Calculated properties

With LAK, we obtain for ceria (cerium(IV) oxide) (+1% biaxial strain in the (001) plane) a V/N of 14 Å3/atom. When unstrained CeO2 (Fm-3m) is measured, the volume is 13.19 Å³/atom (295 K, diffraction).
Calculations on CaCu₂Si₂ (I4/mmm) with PBEsol yield a V/N of 16 Å3/atom. When it is measured, the volume is 16.32 Å³/atom (diffraction).
With PBEsol, we obtain for Al4As3Sb (I-42m) a V/N of 24 Å3/atom.
With PET-OMat-S (machine-learned potential), we obtain for delafossite copper(I) gallium oxide (R3̄m) a V/N of 11 Å3/atom. In the lab, it shows a volume of 11.32 Å³/atom (diffraction).
Calculations on HT-lithium cobaltate (at 1.5 GPa) with WC yield a V/N of 8 Å3/atom. When LiCoO2 (R-3m) at ambient pressure is measured, the volume is 8.04 Å³/atom (298 K, diffraction).
Calculations on zinc blende cadmium(II) sulfide (F4̄3m) (+1.2% uniaxial strain along [111]) with PBE+D4 yield a V/N of 25 Å3/atom. In experiments on unstrained CdS (F-43m), the volume is 24.81 Å³/atom (diffraction).
With PBEsol, we obtain for CdSi₂ (P3̄m1) a V/N of 19 Å3/atom.
Calculations on B4 magnesium monoxide with rigid-ion Morse (force field) yield a V/N of 12 Å3/atom. Experimentally, MgO (Fm-3m) has a volume of 9.28 Å³/atom (77 K, diffraction).
With r²SCAN, we obtain for RuNiAl₂ (Fm3̄m) a V/N of 13 Å3/atom.
Calculations on CaB6 (Pm-3m) with MACE-MPA-0 (machine-learned potential) yield a V/N of 10 Å3/atom. Experiment gives it a volume of 10.21 Å³/atom (diffraction).
Calculations on Ru2RhPt (P4mm) with PET-MAD-S 1.6 (machine-learned potential) yield a V/N of 14 Å3/atom.
With RPBE, we obtain for ordered Cd₀.₅Zn₀.₅S (P4̄m2) (-2.4% biaxial strain in the (001) plane) a V/N of 23 Å3/atom.